Compound	Symmetry	System	Method	Cell volume per atom [Å³/atom]	experiment
α-quartz SiO2	-	+1.2% (0001) biaxial strain	PBEsol	13.2	unstrained SiO2 (P3121): volume 12.56 Å³/atom (diffraction)
beta-AgLi	Pm-3m	-	PET-OMAD-S (machine-learned potential)	15.0	volume 15.90 Å³/atom (diffraction)
InAlSb2	P-4m2	-0.75% biaxial strain in the (001) plane	PET-OMAD-S (machine-learned potential)	31.5	-
rock-salt ScS	-	-	PBEsol	17.1	volume 17.23 Å³/atom (diffraction)
Zn2CaP2	P-3m1	-1% [0001] uniaxial strain	BLYP	20.1	unstrained Zn2CaP2 (P-3m1): volume 19.31 Å³/atom (diffraction)
Mg2CaAs2	P-3m1	-	r2SCAN	23.4	volume 23.26 Å³/atom (diffraction)
cubic CdS	F-43m	external pressure of 2 GPa	PET-OMAD-S (machine-learned potential)	24.0	CdS (F-43m) at ambient pressure: volume 24.81 Å³/atom (diffraction)
Ru2La	P6/mmm	-	r2SCAN+SOC	22.8	Ru2La (Fd-3m): volume 19.10 Å³/atom (diffraction)